Simulation summary

With r2SCAN+rVV10, we obtain for the Eu-Sc-Bi compound EuScBi [I4/mmm] an atomic volume of 29.5 Å3/atom.
Calculations on CaIrP [Pnma] with r²SCAN yield an atomic volume of 17.1 Å3/atom.
Experiment gives NbPtSi (Pnma) a volume of 15.00 Å³/atom (diffraction). Calculations on the niobium platinum silicide NbPtSi [Pnma] with r²SCAN yield an atomic volume of 15.2 Å3/atom.
With r2SCAN+rVV10, we obtain for the cesium silver gold sulfide CsAgAu2S2 [C2/m] an atomic volume of 27.9 Å3/atom.
With r2SCAN+D4, we obtain for AgBiSbTe4 [R3m] an atomic volume of 30.6 Å3/atom.
With r²SCAN, we obtain for UAl4 (uranium tetraaluminide) [I4/mmm] (non-spin-polarized) an atomic volume of 18.6 Å3/atom.
Calculations on Nb3Mo2Si3 [P63/mcm] with r²SCAN yield an atomic volume of 15.4 Å3/atom.
With r²SCAN, we obtain for the Li-Sr-Hf-Pd compound LiSrHfPd [P4/nmm] an atomic volume of 24.4 Å3/atom.